BaSr2MgSi2O8 (P-3m1); GGA-PBE; a-axis length 5.555 angstrom; lattice parameter c 7.071 angstrom; calculated density 4.579 g cm⁻³; nearest-neighbor distance averaged over all atoms 1.865 angstrom
AlB2-type WB2 (P6/mmm); PET-OMAD-S (machine-learned potential) (remark: without LO-TO splitting); highest phonon wavenumber at q = 0 (without LO–TO splitting) 854 1/cm
trigonal zinc gallium telluride (Zn₂Ga₂Te₅) (P3̄m1, #164); PBE+D3 (remark: doubtful: it includes the strain energy of another functional's geometry); ΔHf -0.19 eV per atom
orthorhombic GeSiO₄ (Cmmm, #65), +1% biaxial strain in the (100) plane; RPBE; calculated energy gap 2.14 eV
PbGeO2 (Cm), at 2 GPa; DFT-LDA; calculated energy gap 1.08 eV
monoclinic hafnium zirconium nitride (HfZr₂N₃) (C2/c, #15); GGA-PBEsol; D(E) averaged from about 0.4 eV below to about 0.4 eV above EF 0.312 states/eV per atom; total energy with respect to the Immm-ordered phase 0.002 meV/atom
cubic Mn-Rh-Ni-Sn compound MnRhNiSn (F4̄3m, #216), +2% biaxial strain in the (111) plane; PET-OMat-S (machine-learned potential); average volume per atom 15.2 Å³ per atom
monoclinic cobalt nickel silicide (Co₃NiSi₈) (C2/m, #12), +2.4% biaxial strain in the (100) plane; PET-OMat-S (machine-learned potential); average volume per atom 13.3 Å³ per atom
InGa2As3 (Imm2), on the lattice of InGa2P3; rev-vdW-DF2; calculated energy gap 0.46 eV
trigonal cadmium manganese selenide (CdMnSe₂) (P3̄m1, #164); r²SCAN (remark: not the ground state); net magnetization 1.25 μB per atom
Ca2ZrTiO6 (P4/mmm); GGA-PBEsol; average volume per atom 12.6 Å³ per atom
Mo₂SeS₃, two-dimensional crystal, +2.4% uniaxial strain along a shortest lattice vector, other dimensions held; HSE06@PBE (remark: doubtful); E_vac − E_VBM 5.72 eV
HfTi3O8 (C222), +1.5% biaxial strain in the (100) plane; GGA-PBEsol; average volume per atom 12.2 Å³ per atom
InAlNSb (P3m1), +2% uniaxial strain along [0001], other dimensions held; PET-OMat-S (machine-learned potential); lowest ω_opt(Γ) (< 0 if imaginary) 57.12 1/cm
trigonal mercury zinc sulfide (Hg₃Zn₅S₈) (P3m1, #156); r²SCAN; calculated minimum direct band gap 0.849 eV
orthorhombic lead cobalt fluoride (Pb₂CoF₆) (Cmce, #64); PBE+U; maximum atom-resolved spin moment 2.780 Bohr magnetons
Zr2Nb3C2N3 (I4mm); MACE-MPA-0 (machine-learned potential); ΔHf -1.06 eV per atom
trigonal GaBBi₂ (P3m1, #156), +1.6% biaxial strain in the (0001) plane; r2SCAN+rVV10; D(E) averaged from about 0.2 eV below to about 0.2 eV above EF 0.187 states/eV per atom
tetragonal BaPbGe₂O₆ (P4/mmm, #123); MACE-MPA-0 (machine-learned potential) (remark: without LO-TO splitting); highest phonon wavenumber at q = 0 (without LO–TO splitting) 530 1/cm
orthorhombic rubidium gadolinium silicide (RbGd₂Si₄) (Ima2, #46); PBE+U; ΔHf -0.19 eV per atom
hexagonal bismuth tellurium chloride (P6₃mc, #186); GW (G₀W₀@PBE); calculated energy gap 1.83 eV; vs experiment: band gap = 0.7 eV (polar hexagonal layered, optical spectroscopy)
rhombohedral lanthanum lutetium aluminum oxide (LaLuAl₂O₆) (R32, #155), -2.4% biaxial strain in the (0001) plane; r²SCAN (remark: doubtful); hole conductivity effective mass (directional harmonic mean) 1.473 mₑ; E(ε) − E(0) 20.36 meV/atom
tetragonal potassium lanthanum zirconium oxide (KLaZr₂O₆) (I4̄2m, #121), -1.2% biaxial strain in the (001) plane; r2SCAN+rVV10; hole conductivity effective mass (directional harmonic mean) 1.331 mₑ
Cs2LiBiBr6 (Fm-3m), +1% uniaxial strain along [111]; PBE+D3; average volume per atom 35.7 Å³ per atom
rhombohedral manganese iron silicide (Mn₃FeSi₄) (R3, #146), +3% shear strain between [0001] and [11-20]; DFT-LDA; nearest-neighbor distance averaged over all atoms 2.244 angstrom; minimum distance from Mn to its nearest neighbors 2.238 angstrom; longest Mn–neighbour distance in the first coordination sphere 2.762 angstrom
hexagonal Mg-Ir-Ga compound MgIr₆Ga₆ (P6/mmm, #191), at 8 GPa; DFT-LDA; calculated energy gap 0.00 eV
orthorhombic W₃MoS₆Se₂ (Imm2, #44); B3LYP; calculated minimum direct band gap 2.114 eV
trigonal GeBi₃SbSe₇ (P3m1, #156); r²SCAN (remark: doubtful: it includes the strain energy of another functional's geometry); ΔHf -0.32 eV per atom
Ag2HgSiTe4 (I-42m); PET-OMAD-S (machine-learned potential); lowest ω_opt(Γ) (< 0 if imaginary) 21.75 1/cm
α-aluminium; GGA-PBEsol; D(E) averaged from about 0.2 eV below to about 0.2 eV above EF 0.410 states/eV per atom; mean carrier speed at the Fermi energy 14.39 10⁵ m/s; VRH shear modulus G 28.73 GPa; E_Hill 77.03 GPa; elastic stiffness constant C11 111.3 GPa; elastic stiffness constant C12 65.06 GPa; vs experiment: shear modulus = 25 GPa (fcc, 298 K), Young's modulus = 70.3 GPa (99% purity), C11 = 106.9 GPa (fcc, single crystal), C12 = 61.9 GPa (0 K, adiabatic)
orthorhombic nitrate of potash (Pmmn, #59), started as P21/m; PET-MAD-S 1.6+D3(BJ) (machine-learned potential); energy difference ΔE with respect to the Pnma phase 7.32 meV/atom
monoclinic Mg₂SnGeN₄ (Pc, #7), +1% biaxial strain in the (001) plane; mBJ; hole conductivity effective mass (directional harmonic mean) 0.783 mₑ